Simulation summary

w-BN (P63mc, hexagonal), -2% [11-20] uniaxial strain | PBEsol | atomic volume 5.8 Å3/atom [measured: unstrained BN (F-43m): volume 5.91 Å³/atom (diffraction)]
Ti5W3C4 (R3m), +1% biaxial strain in the (0001) plane | PET-MAD-S 1.6 (machine-learned potential) | atomic volume 12.9 Å3/atom
Ag2Pb3 (P-3m1, trigonal) | PBE+D3(BJ) | atomic volume 26.5 Å3/atom
ordered Sn0.375Si0.125Ge0.5 (Cm, monoclinic), -2.25% [010] uniaxial strain | GFN1-xTB (tight binding) | atomic volume 26.7 Å3/atom
In3Ga2Sb3As2 (Imm2) | PBEsol | atomic volume 29.5 Å3/atom
IrNiRuSi6 (Imm2, orthorhombic) | PBEsol | atomic volume 14.3 Å3/atom
FePdB (Ima2, orthorhombic) | MACE-MPA-0 (machine-learned potential) | atomic volume 10.6 Å3/atom
Nb3C2 (P63/mmc) | PBEsol | atomic volume 13.1 Å3/atom